Calculated properties

Calculations on monoclinic MgCdVO4 (magnesium cadmium vanadium oxide) [Cm] with HSE12 yield an incompressibility of 135 GPa.
With optB88-vdW, we obtain for trigonal CsCdYF6 (cesium cadmium yttrium fluoride) [P312] (lattice fixed to that of RbCdYF6) a calculated lowest direct band-gap energy E_dir of 5.019 eV.
With PBEsol, we obtain for tetragonal TiSiO4 [I-4] (remark: without LO-TO splitting) a highest-frequency Γ mode without LO–TO splitting of 1071 cm-1.
With HSE06, we obtain for tetragonal intermetallic CuAgIn4 [P4/mmm] an incompressibility of 55 GPa.
Calculations on beta1-Cu3Al [Fm-3m] with PBEsol yield a N(E) within ~0.2 eV of EF of 0.266 states/eV per atom and an average Fermi velocity of 11.82 10⁵ m/s.
With LDA, we obtain for MnPt [P4/mmm] a calculated electronic band gap of 0.00 eV. When it is measured, the band gap is 0 eV (metallic, no gap).
With SCAN+rVV10, we obtain for trigonal RbLiZrF6 (rubidium lithium zirconium fluoride) [P312] a volume of 16.6 Å^3/atom.
With HSE06, we obtain for rhombohedral ordered CdIn0.5Ga1.5O4 [R-3m] a calculated electronic band gap of 3.02 eV.
Calculations on rhombohedral Sn3CdSSe3 [R3m] with r²SCAN yield a calculated density of 5.909 g/cm³, a mean NN distance of 2.836 angstrom, a lattice constant a of 4.165 angstrom, a lattice constant c of 41.39 angstrom and an average distance from the Sn site to its 6 nearest neighbors of 3.004 angstrom.
With PBEsol, we obtain for orthorhombic In4AuSb5 (indium gold antimonide) [Imm2] a formation energy per atom of 0.01 eV/atom.
Calculations on orthorhombic Ti2NbN3 (titanium niobium nitride) [Immm] with r²SCAN yield a lattice constant a of 3.025 angstrom, a length of lattice vector b of 4.299 angstrom, a lattice constant c of 9.146 angstrom, a calculated density of 6.440 g/cm³ and a mean NN distance of 2.119 angstrom.
With rVV10, we obtain for cubic intermetallic Ir7Sn [Fm-3m] a volume of 15.7 Å^3/atom.
With RS-DDH, we obtain for β-Y2Si2O7 [C2/m] a calculated electronic band gap of 7.99 eV.
With r2SCAN+D3(BJ), we obtain for rhombohedral Mg2LuNbO6 (magnesium lutetium niobium oxide) [R3] a calculated electronic band gap of 4.19 eV.
With r²SCAN, we obtain for MnZrO3 [R-3] a calculated density of 5.275 g/cm³, a mean NN distance of 2.059 angstrom, a lattice constant a of 5.427 angstrom, a lattice constant c of 14.38 angstrom and an average distance from the Zr site to its 6 nearest neighbors of 2.117 angstrom.
Calculations on tetragonal Al3P2As [I-4m2] (pressure: 3 GPa) with r²SCAN yield a lattice thermal conductivity at room temperature, averaged over x, y and z of 57.24 W/mK, a κL (⊥ c, 300 K) of 64.50 W/mK and a directionally averaged lattice thermal conductivity at room temperature without isotope scattering of 57.24 W/mK.